GGA-PBEsol predicts that a two-dimensional (2D) nanosheet of Sn2WCrS8 (remark: doubtful: the average over energy may be far from the value at the Fermi level itself, and can even change the other way) has a density of states within about 0.2 eV of the Fermi energy of 0.394 states/eV per atom.

optB88-vdW predicts that In2AlPSb2 (I-4m2) has an arithmetic mean of the Voigt and Reuss shear moduli of 24.53 GPa, a Hill Young's modulus EH of 62.54 GPa, a c11 of 83.20 GPa, a c12 of 21.11 GPa, a c13 of 34.61 GPa and a c33 of 69.08 GPa.

r2SCAN meta-GGA predicts that Nb2CSi (Pmmn) (at 8 GPa) has a length of lattice vector a of 3.084 Å, a unit-cell parameter b of 4.742 Å, a c lattice constant of 7.488 Å, a mass density of 6.851 g cm⁻³, an avg. NN distance rNN of 2.227 Å and a shortest bond length from C to its first coordination sphere of 2.104 Å.

GGA-PBEsol predicts that SnGeSiSe6 (P2) has a mass density of 3.622 g cm⁻³, an avg. NN distance rNN of 2.352 Å, a length of lattice vector a of 6.833 Å, a unit-cell parameter b of 7.592 Å, a c lattice constant of 6.961 Å and a lattice angle β of the conventional cell of 118.3 deg.

GGA-PBEsol predicts that Co2In (P63/mmc) (at 16 GPa) has an average volume per atom of 12.3 Å³ per atom.

PBE+D3(BJ) predicts that SnPI (P3m1) has a density of states within about 0.2 eV of the Fermi energy of 0.200 states/eV per atom and an average Fermi velocity of 4.172 10⁵ m/s.

GGA-PBEsol gives RbAgI2 (P-3m1) (at 2 GPa) an average volume per atom of 33.0 Å³ per atom.

SevenNet-0 (machine-learned potential) gives strontium aluminum niobate (P4/mmm) an average volume per atom of 12.5 Å³ per atom.

GGA-PBEsol gives NiAs-type NiBi (P63/mmc) a density of states within about 0.2 eV of the Fermi energy of 0.631 states/eV per atom and an average Fermi velocity of 6.274 10⁵ m/s.

r²SCANh gives In6SbAs5 (P3m1) (-2% uniaxial strain along [0001]) (remark: doubtful: the run may have ended in a false, metastable or unconverged electronic or spin state) a calculated bandgap energy of 0.21 eV.

PET-MAD-S 1.6+D3(BJ) (machine-learned potential) predicts that ordered In0.5Ga0.25Al0.25P (Pmm2) has an average volume per atom of 22.6 Å³ per atom.

optB86b-vdW gives ZrWB4 (P-6m2) (on the lattice of NbWB4) a calculated bandgap energy of 0.00 eV.

HSE03 predicts that Gd2RuMnO6 (Fm-3m) has a total magnetic moment per atom of 1.73 μB/atom.

DFT-LDA predicts that triniobium germanide (Pm-3m) (remark: doubtful) has an average Fermi velocity of 3.452 10⁵ m/s.

GGA-PBEsol predicts that MgCuAl4O8 (F-43m) has a length of lattice vector a of 8.097 Å, a mass density of 4.051 g cm⁻³, an avg. NN distance rNN of 1.920 Å, a shortest bond length from Al to its first coordination sphere of 1.911 Å and a maximum first-shell bond length around aluminum of 1.926 Å.

GGA-PBE gives GaAlP2 (P3m1) (+2.4% biaxial strain in the (11-20) plane) an average volume per atom of 21.6 Å³ per atom.

DFT-LDA gives ordered Tm2Mg0.5Hg0.5S4 (F-43m) (on the lattice of Tm4CdHgS8) an avg. NN distance rNN of 2.542 Å and an avg. NN distance at the Mg site (4 neighbors) of 2.469 Å.

PBEsol+D3(BJ) predicts that ordered Cd0.5Zn0.5Te (P-4m2) (+0.8% uniaxial strain along [001]) has a calculated Eg (direct) of 1.113 eV.

PBE+D3(BJ) gives LuAgPF (R3m) a mass density of 8.436 g cm⁻³, an avg. NN distance rNN of 2.432 Å, a length of lattice vector a of 4.104 Å, a c lattice constant of 13.47 Å and an avg. NN distance at the P site (6 neighbors) of 2.651 Å.

AM05 gives Cr3C2N (P-62m) (remark: doubtful) a density of states within about 0.2 eV of the Fermi energy of 0.392 states/eV per atom.

HSE06@PBE gives ordered Mg0.75Hg0.25S0.5Se0.5 (Cm) (on the lattice of Cd3HgS2Se2) a calculated bandgap energy of 1.96 eV.

GGA-PBEsol gives NiCo2S4 (Fd-3m) (+0.75% biaxial strain in the (001) plane) an average volume per atom of 14.0 Å³ per atom.

GGA-PBEsol predicts that D019 Ti3Sn (+3% shear strain between [11-20] and [0001]) has a density of states within about 0.2 eV of the Fermi energy of 1.029 states/eV per atom, a strain energy per atom of 1.094 meV per atom and a shearing stress of 0.711 GPa.

GGA-PBEsol predicts that HfZrNbN3 (P3m1) (+4.5% uniaxial strain along [0001]) (remark: doubtful) has a strain energy per atom of 22.88 meV per atom.

GGA-PBE gives ordered Sr0.5Ca0.5SnO3 (P4/mmm) (remark: without LO-TO splitting) a highest optical phonon frequency at Γ of 756 cm⁻¹.

GGA-PBEsol predicts that a sheet of MoO2Br2 (+1% biaxial strain in its plane) has a CBM depth below vacuum of 5.49 eV.

r²SCAN+rVV10 gives EuFe2PAs (I4mm) (-2.4% uniaxial strain along [100], other dimensions held) (remark: doubtful) a density of states within about 0.2 eV of the Fermi energy of 0.826 states/eV per atom and a spin polarization P close to the Fermi level of 28.31 %.

GGA-PBE gives a two-dimensional (2D) nanosheet of zirconium disulphide (+0.75% uniaxial strain along a shortest lattice vector) (remark: without LO-TO splitting) a highest optical phonon frequency at Γ of 331 cm⁻¹.

GGA-PBE predicts that BaCu2O2 (I4_1/amd) has a static εr of 15.7.

BLYP predicts that ordered Hf0.75Zr0.25O2 (P-4m2) (-1.6% biaxial strain in the (100) plane) has an effective mass of electrons of 0.92 m₀.

PET-OMat-S (machine-learned potential) gives FeO (Fm-3m) (+1% biaxial strain in the (001) plane) an average volume per atom of 10.5 Å³ per atom. Experimentally, unstrained FeO (Fm-3m) has a volume of 10.12 Å³/atom (298 K, diffraction).

PBE+SOC predicts that AuNiPdSn (P3m1) (+2.4% biaxial strain in the (11-20) plane) has a density of states within about 0.2 eV of the Fermi energy of 0.513 states/eV per atom and an average Fermi velocity of 4.450 10⁵ m/s.